According to DFT-r2SCAN, Al3BP4 (Pmm2) has a volume of 18.1 Å³ per atom.
At the DFT-r2SCAN level, cubic AsPdRu (F-43m) shows a volume of 15.8 Å³ per atom.
At the SevenNet-0 (machine-learned potential) level, cubic CuNi₄Ti (F-43m) shows a volume of 11.9 Å³ per atom.
According to r2SCAN+D3(BJ), monoclinic Te₃Ti (P2₁/m) (at a pressure of 2 GPa) has a volume of 25.8 Å³ per atom.
At the r2SCAN+D3(BJ)-ATM level, hexagonal CuLuO₂ (P6₃/mmc) (-1% (10-10) biaxial strain) shows a volume of 14.2 Å³ per atom.
At the DFT-HSE06 level, tetragonal Ir₂MnRuV₂ (I4mm) (remark: doubtful) shows a volume of 14.0 Å³ per atom.
According to DFT-PBEsol, hexagonal Li₂NbO₄Ta (P-6m2) (1/1 SL) has a volume of 9.4 Å³ per atom.
When FSeY (Pnma) is measured, the volume is 21.28 Å³/atom (diffraction). At the B3LYP level, tetragonal FSeY (P4/nmm) shows a volume of 22.0 Å³ per atom.
According to DFT-PBEsol, orthorhombic Al₂Ga₂In₃P₇ (Imm2) has a volume of 22.3 Å³ per atom.
At the rVV10 level, ZrTiSe3Te (P3m1) shows a volume of 25.8 Å³ per atom.
At the HSE06+D3(BJ) level, monoclinic Br₂H₃ISe₃Th₃ (Cm) shows a volume of 23.5 Å³ per atom.
At the DFT-PBEsol level, orthorhombic Br₂CdCl₂Li₂ (Cmmm) shows a volume of 22.0 Å³ per atom.